Q: What does DFT-r2SCAN give for V3MoN4 (space group P-4m2, tetragonal)?
A: The mean atomic volume is 9.3 Å3/atom.

Q: What does r²SCAN+rVV10 give for HfGe4S6 (space group R3c)?
A: The mean atomic volume is 22.1 Å3/atom.

Q: What does r²SCAN+U give for CuO (space group Pbam)?
A: The mean atomic volume is 10.5 Å3/atom.
As measured, CuO (C2/c) has a volume of 9.85 Å³/atom (diffraction).

Task: estimate the DFT-r2SCAN result for α-MoB2 (space group P6/mmm, hexagonal).
Answer: mean atomic volume 8.7 Å3/atom
In the lab, it shows a volume of 8.27 Å³/atom (diffraction).

Q: What does r²SCAN+rVV10 give for CsZnSb (space group I4/mmm, tetragonal)?
A: The mean atomic volume is 51.8 Å3/atom.

Q: What does r²SCAN+rVV10 give for GaAlTe5 (space group Cm, monoclinic)?
A: The mean atomic volume is 32.3 Å3/atom.

Q: What does r²SCAN+rVV10 give for MgZnIn2 (space group P4/mmm, tetragonal)?
A: The mean atomic volume is 20.8 Å3/atom.

Q: What does DFT-r2SCAN give for Li2Ba4SrGa2P4H2S2 (space group P2_1/c, monoclinic)?
A: The mean atomic volume is 24.3 Å3/atom.

Task: estimate the DFT-r2SCAN result for LaRu2Si2 (space group I4/mmm, tetragonal).
Answer: mean atomic volume 17.9 Å3/atom

Q: What does DFT-HSE06 give for CuMg30AlO32 (space group P4/mmm, tetragonal)?
A: The mean atomic volume is 9.3 Å3/atom.

Task: estimate the DFT-HSE06 result for Sc5Pt2Au3PbSn2Bi2 (space group Imm2, orthorhombic).
Answer: mean atomic volume 22.7 Å3/atom

Q: What does DFT-r2SCAN give for TiGeSi (space group Fdd2)?
A: The mean atomic volume is 14.9 Å3/atom.

Q: What does r²SCAN+rVV10 give for CdZnAs4 (space group Pc)?
A: The mean atomic volume is 24.9 Å3/atom.

Task: estimate the HSEsol result for zinc-blende GeSi.
Answer: mean atomic volume 21.0 Å3/atom

Task: estimate the DFT-r2SCAN result for Hf3SiO8 (space group P-43m).
Answer: mean atomic volume 10.4 Å3/atom

Task: estimate the DFT-r2SCAN result for NdCrB4 (space group Cmmm).
Answer: mean atomic volume 10.6 Å3/atom

Q: What does DFT-HSE06 give for cubic GaAs?
A: The mean atomic volume is 22.9 Å3/atom.
In experiments on it, the volume is 22.59 Å³/atom (diffraction).

Task: estimate the DFT-r2SCAN result for wurtzite AlN (space group P63mc).
Answer: mean atomic volume 10.4 Å3/atom
Experimentally, it has a volume of 10.43 Å³/atom (diffraction).

Task: estimate the DFT-r2SCAN result for Sr6Tl2Ga9Al6Ge31 (space group R3).
Answer: mean atomic volume 23.1 Å3/atom

Task: estimate the DFT-r2SCAN result for Zn2CoMn9N12 (space group P-3m1, trigonal).
Answer: mean atomic volume 9.1 Å3/atom

Q: What does DFT-r2SCAN give for MgCo2O4 (space group R3m, rhombohedral)?
A: The mean atomic volume is 9.6 Å3/atom.

Q: What does DFT-HSE06 give for SrY4Ge3Si2O17 (space group P2_1/m, monoclinic)?
A: The mean atomic volume is 13.8 Å3/atom.

Q: What does DFT-r2SCAN give for LiSc3O3N (space group Pm-3m, cubic)?
A: The mean atomic volume is 10.5 Å3/atom.

Task: estimate the DFT-r2SCAN result for ZnBeTe2 (space group R3m, rhombohedral).
Answer: mean atomic volume 25.6 Å3/atom